Simulation summary

GGA-PBE run on cubic BaTiO3 (Pm-3m) finished: volume = 13.1 Å³/atom; vs experimental value: volume = 12.86 Å³/atom (diffraction)
vdW-DF-C09 run on NiP2GeSe6 (C2) finished: net magnetic moment = 0.19 μB/atom
GGA-PBE run on rock-salt lithium bromide, +5.4% shear, axes [001] and [110] finished: mean distance to the nearest neighbour = 2.756 Å, shortest distance from Br to its first shell of neighbours = 2.756 Å, longest distance from Br to its first shell of neighbours = 2.756 Å
GGA-PBEsol run on ordered AlAs₀.₅Sb₀.₅ (No. 160) finished: lowest optical phonon at the zone centre (negative if imaginary) = 56.21 cm⁻¹
PBE0 run on GeIn₃SbSe₇ (No. 156) finished: calculated band gap = 1.16 eV
GGA-PBE run on Au₄Cu (No. 166), in the Au₄Ag lattice finished: mean distance to the nearest neighbour = 2.817 Å, mean distance from the Cu site to its 12 nearest neighbours = 2.834 Å
GGA-PBEsol run on ordered Mg₀.₅Cd₀.₅S (No. 160), (0001) biaxial strain, ε = +2% finished: mean electron effective mass = 0.18 m_e
PBE+U run on Sr₂NiTl₂O₆ (No. 139) finished: lattice constant a = 3.816 Å, lattice constant c = 23.00 Å
r²SCAN run on rutile cobalt(II) fluoride finished: largest spin moment on one atom = 2.620 μB; vs experimental value: ordered moment = 2.57 μB (rutile, powder, for Co, neutron diffraction)
rev-vdW-DF2 run on GeTe (germanium telluride) (No. 186) finished: density = 4.860 g/cm³, mean distance to the nearest neighbour = 2.818 Å, lattice constant a = 5.057 Å, lattice constant c = 6.177 Å, shortest distance from Ge to another atom = 2.818 Å; vs experimental value: GeTe (R3m): density = 6.17 g/cm³ (single crystal, 298 K)
PBE+D3 run on LaGaO₃ (lanthanum gallate) (No. 74), uniaxially strained by +1.5% along [001] finished: energy relative to the unstrained cell = 2.114 meV/atom, uniaxial stress, positive in tension = 3.753 GPa
GGA-PBEsol run on PdNi₃Ge₂Si₂ (No. 6), at a pressure of 10 GPa finished: volume = 12.5 Å³/atom
rev-vdW-DF2 run on ordered AlTe₀.₅Se₀.₅ (No. 156) finished: calculated smallest direct gap = 1.173 eV
DFT-LDA run on LiIrGa₂ (No. 225), (001) biaxial strain, ε = +3% finished: calculated band gap = 0.00 eV; vs experimental value: unstrained LiIrGa2 (Fm-3m): band gap = 0 eV (a metal, no gap)
GGA-PBE run on La₄N₃F₃ (No. 10), (001) biaxial strain, ε = -1.5% (remark: doubtful) finished: hole mass (harmonic mean over directions) = 1.575 m_e
GGA-PBEsol run on VO₂ (vanadium dioxide) (No. 58), in the MnO₂ lattice finished: net magnetic moment = 0.00 μB/atom
DFT-LDA run on ScLaTiAlO6 (R3) finished: net magnetic moment = 0.10 μB/atom
LAK run on CrN (chromium nitride) (No. 139) finished: largest spin moment on one atom = 2.707 μB; vs experimental value: CrN (orthorhombic, Pnma): ordered moment = 2.4 μB (for Cr)
mBJ run on LaNbO₄ (lanthanum niobate) (No. 115) finished: calculated smallest direct gap = 2.863 eV; vs experimental value: LaNbO4 (monoclinic fergusonite, C2/c): band gap = 4.35 eV (powder, UV-vis diffuse reflectance)
PBE+D3(BJ) run on 1T-SnSe2 (P-3m1) finished: shear modulus (Hill average) = 19.68 GPa, Young's modulus (Hill average) = 49.62 GPa, elastic constant C11 = 102.6 GPa, elastic constant C12 = 28.36 GPa, elastic constant C13 = 18.12 GPa
GGA-PBEsol run on TaWN₂ (No. 174), in the TaNbN₂ lattice finished: density of states within about 0.4 eV of the Fermi level = 0.487 states/eV per atom
MACE-MPA-0 (machine-learned potential) run on ordered Ga₀.₅In₀.₅N (No. 166) finished: volume = 11.3 Å³/atom
DFT-LDA run on Ni₆Ge₂P (No. 189), (0001) biaxial strain, ε = +2% finished: density of states within about 0.2 eV of the Fermi level = 0.208 states/eV per atom, energy relative to the unstrained cell = 3.396 meV/atom, mean in-plane stress, positive in tension = 2.171 GPa
GFN1-xTB (tight binding) run on wurtzite gallium nitride finished: shear modulus (Hill average) = 52.91 GPa, Young's modulus (Hill average) = 134.4 GPa, elastic constant C11 = 175.7 GPa, elastic constant C12 = 64.47 GPa, elastic constant C13 = 49.38 GPa, elastic constant C33 = 201.1 GPa; vs experimental value: shear modulus = 118 GPa, Young's modulus = 320 GPa, C11 = 390 GPa (single crystal, 300 K), C12 = 141 GPa (wurtzite, 300 K), C13 = 106 GPa (wurtzite, single crystal, bulk), C33 = 390 GPa (wurtzite, 298 K)
GGA-PBEsol run on MgZnGe₂O₆ (No. 146) finished: hole mass (harmonic mean over directions) = 2.192 m_e, shear modulus (Hill average) = 80.63 GPa, Young's modulus (Hill average) = 210.1 GPa, elastic constant C11 = 353.9 GPa, elastic constant C12 = 147.0 GPa
PET-OMat-S (machine-learned potential) run on CdS (cadmium sulfide) (No. 156), (0001) biaxial strain, ε = +3% finished: energy relative to the unstrained cell = 13.25 meV/atom, mean in-plane stress, positive in tension = 2.637 GPa
HSE06@PBE run on Mg₂Zn₂S₃Se (No. 156), +2.4% biaxial (101̄0) strain at constant perpendicular cell length finished: calculated band gap = 2.73 eV
PBE+U run on EuGe₂Si₄C₈ (No. 44) finished: largest spin moment on one atom = 6.690 μB
DFT-LDA run on Nb2SSe3 (P3m1) finished: density of states within about 0.2 eV of the Fermi level = 0.922 states/eV per atom
SevenNet-0+D3(BJ) (machine-learned potential) run on HfSn₃S₇Se (No. 156), at a pressure of 3 GPa finished: volume = 20.8 Å³/atom
GGA-PBE run on ZrSn₃S₆Te₂ (No. 8), (001) biaxial strain, ε = +3.6% finished: density of states within about 0.4 eV of the Fermi level = 0.238 states/eV per atom, mean in-plane stress, positive in tension = 1.111 GPa
GGA-PBEsol run on Ni₃SO₆ (No. 146) finished: volume = 9.0 Å³/atom